DFT results

* ordered Si0.5Ge0.5 (space group P-3m1), uniaxial strain ε = -3% along [0001]: DFT-PBEsol mean atomic volume 21.0 Å3/atom
* Al2BiLaO6 (space group R32), [1-100], [0001] shear strain component = +1.12%: DFT-PBEsol (remark: doubtful: the cells may differ in a second way, such as a distortion that only some of them made, so their differences needn't come from the stated change) m_h* (harmonic average over directions) 1.496 m₀, elastic strain energy -0.366 meV atom⁻¹, shearing stress (τ) 0.648 GPa
* ordered Sc0.5Al0.5N (space group C2/m), +0.8% equibiaxial strain in (010): vdW-DF-cx theoretical E_gap 0.75 eV
* TiZrLaKO6 (space group I-4), +1.5% equibiaxial strain in (001): LAK theoretical E_gap 3.12 eV
* GaSb, free-standing 2D crystal: DFT (LDA) (remark: doubtful) electron work function 5.24 eV
* Y2Mn2N3Cl3 (space group P-6m2): DFT-PBE heat of formation -0.90 eV/atom
* MnPC (space group Pmm2): MACE-MPA-0 (machine-learned potential) wavenumber of the lowest-lying optical phonon at the Brillouin zone centre (negative if imaginary) 36.42 cm^-1
* NiPtSi2 (space group Pmn2_1): vdW-DF-cx mean atomic volume 13.7 Å3/atom
* hcp Sn (space group P63/mmc): PBE+D3(BJ) electronic density of states at the Fermi level N(E_F) 0.509 states/eV per atom, ⟨v_F⟩ 12.62 10⁵ m/s, ΔE vs. the cubic diamond phase -34.75 meV atom⁻¹
* V2MoReS8, sheet, +4.5% uniaxial strain in its plane, at right angles to a shortest lattice vector: DFT-PBE electron work function 5.80 eV
* HgCd4S5 (space group R3m): PET-OMat-S (machine-learned potential) Hill shear modulus 17.32 GPa, E_VRH 46.82 GPa, elastic stiffness constant C11 77.28 GPa, elastic stiffness constant C12 44.18 GPa, elastic stiffness constant C13 35.90 GPa, elastic stiffness constant C33 86.08 GPa
* MgNa4Te2Cl2 (space group I4/mmm), uniaxial strain ε = -0.75% along [110]: hybrid DFT (HSE06) (remark: doubtful: the step to a band edge, which was taken from another method's bands, may not hold here) theoretical E_g (direct) 2.050 eV
* Ag3In4Bi (space group Pm): PET-OMat-S (machine-learned potential) B_0 44 GPa
* ordered Sc0.25In0.75N (space group Pm): DFT (r2SCAN) mean atomic volume 15.3 Å3/atom
* MoWSeTe3 (space group Pm), +1% equibiaxial strain in (001): PBE+D3(BJ) distance from Mo to its farthest first-shell neighbor 2.987 Å, out-of-plane strain ε_⊥ for the (001) orientation -1.215 %
* PtHfSe4, free-standing 2D crystal: DFT-PBEsol valence band maximum below the vacuum level 5.55 eV
* RuZrN (space group Pmn2_1): DFT-PBE near-Fermi-level density of states (DOS, window half-width ≈ 0.2 eV) 0.572 states/eV per atom
* ReZrS4 (space group P-6m2): rev-vdW-DF2 heat of formation -0.97 eV/atom
* Mo4Te3 (space group R-3m), +1.6% equibiaxial strain in (0001): DFT-PBE mean atomic volume 20.6 Å3/atom
* PdCo2Fe (space group P4mm): DFT (r2SCAN) magnetic moment 1.82 μB/atom
* ordered AlP0.5Sb0.5 (space group R3m), +0.8% equibiaxial strain in (0001): DFT-PBE (remark: without LO-TO splitting) highest-frequency Γ mode without LO–TO splitting 402 cm^-1
* AlBi2TiO6 (space group R-3), -1.2% equibiaxial strain in (0001): DFT-PBEsol near-Fermi-level density of states (DOS, window half-width ≈ 0.2 eV) 0.350 states/eV per atom, elastic strain energy 3.417 meV atom⁻¹, mean in-plane stress (negative in compression) -3.935 GPa
* 3R-MoS2: vdW-DF-C09 theoretical E_gap 0.76 eV
* Sn2Ni2O7 (space group Fd-3m): PBE+U theoretical E_CBM − E_VBM over the mesh k-points only (may exceed the true E_g, taken as 0 if below 0.1 eV) 0.00 eV
* Pd3Ir (space group P-6m2), under 4 GPa pressure: DFT (LDA) electronic density of states at the Fermi level N(E_F) 1.738 states/eV per atom
* rutile WO2 (space group P4_2/mnm), +1.5% equibiaxial strain in (001): DFT (LDA) mean atomic volume 11.1 Å3/atom; vs measured: unstrained WO2 (P21/c): volume 11.09 Å³/atom (diffraction)
* GeSi5 (space group P31m): DFT (r2SCAN) mean atomic volume 20.5 Å3/atom
* ordered InCl0.5I0.5 (space group Amm2), uniaxial strain ε = -0.75% along [010]: DFT (LDA) m_h* (harmonic average over directions) 0.218 m₀, elastic strain energy 0.085 meV atom⁻¹, uniaxial normal stress (compression negative) -0.119 GPa
* WTi (space group Pm-3m), uniaxial strain ε = -1.2% along [111]: PW91 near-Fermi-level density of states (DOS, window half-width ≈ 0.2 eV) 1.682 states/eV per atom, ⟨v_F⟩ 4.419 10⁵ m/s
* AlYN2 (space group P3m1): PBE+D2 m_h* (harmonic average over directions) 1.889 m₀
* Zn6HgMgS8 (space group P3m1): PET-MAD-S 1.6 (machine-learned potential) elastic stiffness constant C44 21.93 GPa, Poisson's ratio ν_H in the Hill approximation 0.326, v_L (polycrystal) 4.915 km/s, isotropic aggregate V_S 2.495 km/s, θ_D from elastic constants 303.1 K
* NbHf3O8 (space group Pm-3m): DFT-PBEsol (remark: doubtful: the average over energy may be far from the value at the Fermi level itself, and can even change the other way) near-Fermi-level density of states (DOS, window half-width ≈ 0.4 eV) 0.325 states/eV per atom